First-principles data

* AlCaGeO6Y (Ibca): r²SCAN atomic volume 12 Å³/atom
* Bi2O4Pb (P2): optB86b-vdW atomic volume 18 Å³/atom
* BeNiP (Pnma): r²SCAN atomic volume 12 Å³/atom
* MgNi2O3 (R3m): r2SCAN+U atomic volume 9 Å³/atom
* AgAu3Pt2 (Amm2): r²SCAN atomic volume 17 Å³/atom
* Au4KY (P6/mmm): r²SCAN atomic volume 26 Å³/atom
* As2CdO6 (P-31m): r²SCAN atomic volume 11 Å³/atom; vs observed: volume 10.91 Å³/atom (293 K, diffraction)
* Hg3Mg8TcTe12 (P1): r2SCAN+rVV10 atomic volume 34 Å³/atom
* O32PdSn7Sr16 (P-1): r2SCANh atomic volume 15 Å³/atom
* Fe2O9Y4 (P21/c): r2SCANh atomic volume 14 Å³/atom
* Bi2LiNaO6 (P21/c): HSE06 atomic volume 12 Å³/atom
* Ge2Se3S (C2): r2SCAN+rVV10 atomic volume 26 Å³/atom
* Se2Sn (I-42d): r2SCAN+rVV10 atomic volume 30 Å³/atom; vs observed: Se2Sn (P-3m1): volume 25.74 Å³/atom (diffraction)
* STa2 (P4/nmm): r2SCAN+rVV10 atomic volume 17 Å³/atom; vs observed: STa2 (Pbcm): volume 17.35 Å³/atom (diffraction)
* AgBa2O6Ru (C2/m): r²SCAN atomic volume 14 Å³/atom
* In2S2Se (I41md): r2SCAN+rVV10 atomic volume 30 Å³/atom